{"formula": "TiMoSSe3", "sg": "P3m1", "case": "biaxially strained by -1% in the (0001) plane", "xc": "PBE+D3(BJ)", "atomic volume [Å³ per atom]": 19.4}
{"formula": "ordered Cd0.75Zn0.25S", "sg": "P-43m", "xc": "PBE", "remark": "doubtful", "orientationally averaged electronic relative permittivity ε_r,∞": 6.234, "isotropically averaged refractive index n(λ → ∞)": 2.497}
{"formula": "Tl2Y2S3O", "sg": "Pm", "case": "biaxially strained by +1% in the (001) plane", "xc": "PBEsol", "CBM effective mass [m_0]": 0.65}
{"formula": "B1 NaCl", "case": "same cell size and shape as AgCl", "xc": "revPBE", "VRH shear modulus G [GPa]": 14.51, "Young's modulus (Voigt–Reuss–Hill average) [GPa]": 36.54, "C11 [GPa]": 50.12, "C12 [GPa]": 12.87, "C44 [GPa]": 12.27, "measured": "unstrained NaCl (Fm-3m): Young's modulus 38 GPa (polycrystal, 298 K), C11 48.7 GPa (single crystal, 298 K, adiabatic); unstrained NaCl (cubic, Fm-3m): C44 12.87 GPa (single crystal, 298 K); unstrained NaCl (halite, Fm-3m): shear modulus 15.3 GPa; unstrained NaCl (rock-salt, Fm-3m): C12 12.3 GPa (single crystal, 293 K)"}
{"formula": "Ge3Sc2Se3Te3", "sg": "C2/m", "case": "+0.8% strain applied along the [001] axis", "xc": "PBE", "remark": "doubtful: the gap is so narrow that the bands may be inverted", "hole conductivity effective mass (directional harmonic mean) [m_0]": 0.349}
{"formula": "cassiterite (SnO2)", "xc": "PBE", "VRH shear modulus G [GPa]": 79.34, "Young's modulus (Voigt–Reuss–Hill average) [GPa]": 203.1, "C11 [GPa]": 186.4, "C12 [GPa]": 128.3, "C13 [GPa]": 110.2, "measured": "shear modulus 101.7 GPa, Young's modulus 263 GPa (298 K), C11 262 GPa (single crystal, ultrasonic pulse superposition), C12 177.2 GPa (single crystal), C13 156 GPa (single crystal, ultrasonic pulse superposition)"}
{"formula": "SnSb", "sg": "P63/mmc", "xc": "LDA", "remark": "doubtful: it includes the strain energy of another functional's geometry", "formation energy [eV per atom]": 0.02}
{"formula": "ordered AlP0.25As0.5Sb0.25", "sg": "Pmm2", "xc": "PBE", "CBM effective mass [m_0]": 0.25}
{"formula": "TaVO4", "sg": "Cmmm", "xc": "r2SCAN", "formation energy [eV per atom]": -2.92}
{"formula": "GeBi2Se2Te2", "sg": "R3m", "xc": "rVV10", "atomic volume [Å³ per atom]": 31.3}
{"formula": "Cd2Ti2P3Cl3", "sg": "C2/m", "case": "at 4.5 GPa", "xc": "PBE+D3(BJ)", "lattice constant a [angstrom]": 16.39, "unit-cell parameter b [angstrom]": 3.491, "cell length c [angstrom]": 6.538, "theoretical density [g/cm^3]": 4.656, "average nearest-neighbor distance [angstrom]": 2.458, "shortest P–neighbor distance in the first coordination shell [angstrom]": 2.359}
{"formula": "rocksalt SrTe", "sg": "Fm-3m", "xc": "GW (G0W0@PBE)", "calculated min. direct gap [eV]": 3.662, "measured": "smallest direct gap 3.6 eV (optical spectroscopy)"}